Computed values

[r2SCAN+D3(BJ)] MgCd5S6 (R3): calculated widest gap near the Fermi level = 2.022 eV, calculated gap between filled and empty levels = 2.022 eV
[SCAN0] BaBi₂F₁₂ (P1̄), neutral F vacancy (VF) (site 5 of 6), supercell of 30 atoms (remark: doubtful: a label or description may not fit the structure that was computed): calculated widest gap near the Fermi level = 3.485 eV, calculated gap between filled and empty levels = 2.775 eV
[DFT-LDA] MgZn₂SSe₂ (I4̄m2), Sb-on-Se substitution (SbSe), sublattice concentration 1/10 (remark: doubtful): calculated widest gap near the Fermi level = 0.767 eV
[GW (G0W0 from r2SCAN)] H₂InAsO₅ (P1̄), Zn-on-In substitution (ZnIn), sublattice concentration 1/4 (remark: doubtful): calculated widest gap near the Fermi level = 2.686 eV
[HSE06 hybrid DFT] MgCO₃ (P321), neutral native C interstitial (Cᵢ), supercell of 45 atoms: calculated widest gap near the Fermi level = 3.675 eV, calculated gap between filled and empty levels = 3.675 eV
[DFT-LDA] Mg₂Cd₂S₃Se (P3m1), Hg-on-Cd substitution (HgCd) (next to 1 S and 3 Se), sublattice concentration 1/8: calculated widest gap near the Fermi level = 1.090 eV, calculated gap between filled and empty levels = 1.090 eV
[r2SCAN+D4] CsAuZnSe₂ (Cmme), Al-on-Zn substitution (AlZn), 25% Al doping: calculated widest gap near the Fermi level = 1.930 eV, calculated gap between filled and empty levels = 0.000 eV
[HSE06 hybrid DFT] AgCd₃PS₆ (Cc), neutral Ag on the P site (AgP), supercell of 44 atoms: calculated widest gap near the Fermi level = 1.813 eV, calculated gap between filled and empty levels = 0.525 eV
[r2SCAN+D3(BJ)-ATM] In₂Ga₂P₃As (Fmm2): calculated widest gap near the Fermi level = 1.120 eV, calculated gap between filled and empty levels = 1.120 eV
[HSE06 hybrid DFT] Al₃PSb₂ (P3m1), Ge-on-P substitution (GeP) (site 2 of 2), sublattice concentration 1/8: calculated widest gap near the Fermi level = 1.019 eV, calculated gap between filled and empty levels = 0.000 eV
[WC] SrPdBi2O6 (R3), Ba substituting for Sr, 1 in 4 (remark: doubtful: the cells may differ in a second way, such as a distortion that only some of them made, so their differences needn't come from the stated change): calculated widest gap near the Fermi level = 0.896 eV, calculated gap between filled and empty levels = 0.896 eV
[DFT (PBEsol)] HgZn₅S₃Se₃ (Pmm2), As-on-S substitution (AsS) (site 2 of 3), sublattice concentration 1/6: calculated widest gap near the Fermi level = 0.778 eV, calculated gap between filled and empty levels = 0.000 eV
[vdW-DF-cx] ZrGe2Si3N8 (Imm2), O substituting for N (next to 1 Ge and 3 Si), 1 in 16: calculated widest gap near the Fermi level = 1.673 eV, calculated gap between filled and empty levels = 0.000 eV
[DFT-LDA] Ga4Se3S (Pmc21): calculated widest gap near the Fermi level = 0.927 eV, calculated gap between filled and empty levels = 0.927 eV
[HSE06+D3(BJ)] TeSeF (P1̄): calculated widest gap near the Fermi level = 0.356 eV, calculated gap between filled and empty levels = 0.356 eV
[HSE06 hybrid DFT] InPO4 (I41/amd), Pb substituting for In, 1 in 8: calculated widest gap near the Fermi level = 2.228 eV, calculated gap between filled and empty levels = 1.067 eV, net spin moment of the cell = 1 μB, largest spin moment on one atom = 0.321 μB; vs experimental value: undoped InPO4 (orthorhombic, Cmcm): band gap = 4.5 eV
[PBE0] wurtzite-stannite Ag₂ZnGeS₄, Cd-on-Zn substitution (CdZn), sublattice concentration 1/4: calculated widest gap near the Fermi level = 2.546 eV, calculated gap between filled and empty levels = 2.546 eV; vs experimental value: undoped Ag2ZnGeS4 (phase not stated): band gap = 2.5 eV (powder)
[HSE06+D3(BJ)] ZrPt₃S₃Se₅ (Pm): calculated widest gap near the Fermi level = 0.410 eV, calculated gap between filled and empty levels = 0.410 eV
[HSE06 hybrid DFT] RbAgO2 (Pmmm): calculated widest gap near the Fermi level = 2.408 eV, calculated gap between filled and empty levels = 2.408 eV
[r2SCAN meta-GGA] K2SO3 (P-3m1): calculated widest gap near the Fermi level = 5.362 eV, calculated gap between filled and empty levels = 5.362 eV
[r2SCAN+D3(BJ)-ATM] Sr₂ZnTeO₆ (C2/m): calculated widest gap near the Fermi level = 2.476 eV, calculated gap between filled and empty levels = 2.476 eV; vs experimental value: band gap = 4.14 eV (powder, 298 K, diffuse reflectance)
[HSE06 hybrid DFT] Sr2AlNbO6 (Fm-3m), Hg substituting for Al, 1 in 4 (remark: doubtful): calculated widest gap near the Fermi level = 2.959 eV, net spin moment of the cell = 0.250 μB, largest spin moment on one atom = 0.066 μB
[HSE06 hybrid DFT] corundum-type In₂O₃, Sr-on-In substitution (SrIn), sublattice concentration 1/16: calculated widest gap near the Fermi level = 2.292 eV, calculated gap between filled and empty levels = 0.000 eV, net spin moment of the cell = 1 μB, largest spin moment on one atom = 0.146 μB; vs experimental value: undoped In2O3 (corundum (α), R-3c): optical gap = 3.7 eV
[r2SCAN+D3(BJ)-ATM] KSrRhH₆ (F4̄3m), Pt-on-Rh substitution (PtRh), sublattice concentration 1/8 (remark: doubtful: the moment doesn't fit the electron count, so bands are partly filled on this k-mesh): calculated widest gap near the Fermi level = 3.093 eV, calculated gap between filled and empty levels = 0.000 eV
[HSE06 hybrid DFT] wurtzite InSb (P6₃mc): calculated widest gap near the Fermi level = 0.394 eV, calculated gap between filled and empty levels = 0.394 eV; vs experimental value: InSb (zincblende, F-43m): band gap = 0.18 eV (298 K)
[HSE06 hybrid DFT] YInI₆, nanosheet: calculated widest gap near the Fermi level = 2.766 eV, calculated gap between filled and empty levels = 2.766 eV
[r2SCAN meta-GGA] MgTiTa₂O₈ (C2), neutral O vacancy (VO) (next to 1 Ta and 1 Ti), supercell of 24 atoms: calculated widest gap near the Fermi level = 2.623 eV, calculated gap between filled and empty levels = 0.431 eV
[B3PW91] TiSi₇C₈ (P3m1), N-on-C substitution (NC) (site 4 of 8), 12.5% N doping: calculated widest gap near the Fermi level = 0.452 eV, calculated gap between filled and empty levels = 0.000 eV
[BEEF-vdW] M-type GdTaO4 (C2/c): calculated widest gap near the Fermi level = 3.442 eV, calculated gap between filled and empty levels = 3.442 eV
[HSE06 hybrid DFT] LiCa₃SbO₆ (R3̄c), Na-on-Ca substitution (NaCa), sublattice concentration 1/12: calculated widest gap near the Fermi level = 5.120 eV, calculated gap between filled and empty levels = 0.000 eV, net spin moment of the cell = 1 μB, largest spin moment on one atom = 0.124 μB
[HSE06 hybrid DFT] Zn₄S₃Se (P6₃mc), Bi-on-Se substitution (BiSe), sublattice concentration 1/6 (remark: doubtful: the k-mesh, or the interpolation on it, may be too coarse): calculated widest gap near the Fermi level = 1.138 eV, net spin moment of the cell = 0.000 μB, largest spin moment on one atom = 0.000 μB
[DFT (PBEsol)] rhombohedral KNbO₃, vanadium-on-Nb substitution, 14.3% V doping: calculated widest gap near the Fermi level = 2.088 eV, calculated gap between filled and empty levels = 2.088 eV